| compound | space group | system | measured | theory | remark | result |
|---|---|---|---|---|---|---|
| MgFeMnV | #216 | - | - | r2SCAN meta-GGA | doubtful | DOS near E_F (about ±0.4 eV) 0.564 states/eV per atom; spin polarization P close to the Fermi level -6.57 %; maximum site-projected spin moment 3.739 Bohr magnetons |
| Nb2SSeTe2 | #156 | ordered P3m1 structure with 4% unlike-atom pairs | - | vdW-DF3-opt1 | - | DOS near E_F (about ±0.4 eV) 0.809 states/eV per atom |
| Bi2AgPd9 | #123 | at 2 GPa | - | HSE06 hybrid DFT | - | DOS near E_F (about ±0.4 eV) 0.373 states/eV per atom |
| β-FeB | Pnma | - | ordered moment 1.1 μB (for Fe, 4 K, magnetisation) | rev-vdW-DF2 | - | DOS near E_F (about ±0.4 eV) 0.822 states/eV per atom; spin polarization P close to the Fermi level -65.86 %; maximum site-projected spin moment 1.164 Bohr magnetons |
| AlRe8Ti3 | #156 | biaxially strained by -1.5% in the (0001) plane | - | SOGGA | doubtful: the average over energy may be far from the value at the Fermi level itself, and can even change the other way | DOS near E_F (about ±0.4 eV) 0.802 states/eV per atom |
| PdCo3Fe4B4 | #38 | [100], [010] shear strain component = +1.8% | - | BEEF-vdW | - | DOS near E_F (about ±0.4 eV) 0.844 states/eV per atom; spin polarization P close to the Fermi level -37.02 %; maximum site-projected spin moment 1.995 Bohr magnetons |
| TaMg2O3 | #71 | constrained to the Mg2VO3 lattice | - | DFT (PBEsol) | doubtful: a missing or small moment may come from starting with too little spin, or none | DOS near E_F (about ±0.4 eV) 0.301 states/eV per atom |
| AlTi2CN2 | #107 | at 8 GPa | - | DFT (PBEsol) | - | DOS near E_F (about ±0.4 eV) 0.232 states/eV per atom |
| Cr2MoZn12 | I4/m | - | - | DFT (PBEsol) | - | DOS near E_F (about ±0.4 eV) 0.502 states/eV per atom; spin polarization P close to the Fermi level -12.01 %; maximum site-projected spin moment 3.161 Bohr magnetons |
| C10H6Cl2AuI4N2 | #2 | biaxially strained by -3% in the (001) plane | - | rVV10 | - | DOS near E_F (about ±0.4 eV) 0.113 states/eV per atom |
| CrVB4 | #51 | constrained to the VWB4 lattice | - | r²SCAN+rVV10 | - | DOS near E_F (about ±0.4 eV) 0.358 states/eV per atom; spin polarization P close to the Fermi level 19.78 %; maximum site-projected spin moment 2.300 Bohr magnetons |
| Mg2WN3 | C2/c | - | - | r2SCAN meta-GGA | - | DOS near E_F (about ±0.4 eV) 0.132 states/eV per atom |
| VW3S7Te | #156 | FM ordering | - | r²SCAN+D3(BJ) | - | DOS near E_F (about ±0.4 eV) 0.117 states/eV per atom; spin polarization P close to the Fermi level -49.42 %; maximum site-projected spin moment 0.894 Bohr magnetons |
| C4N5S3 | #2 | at 1 GPa | - | r²SCAN-L | - | DOS near E_F (about ±0.4 eV) 0.177 states/eV per atom |
| Al6NiTi | #5 | - | - | r2SCAN meta-GGA | - | DOS near E_F (about ±0.4 eV) 0.386 states/eV per atom; energy per atom referenced to the C2/m-ordered phase with 50% unlike pairs -23.22 meV atom⁻¹ |
| Sn6CoMn5 | #71 | - | - | HSE12s | - | DOS near E_F (about ±0.4 eV) 0.404 states/eV per atom; spin polarization P close to the Fermi level -11.69 %; maximum site-projected spin moment 4.433 Bohr magnetons |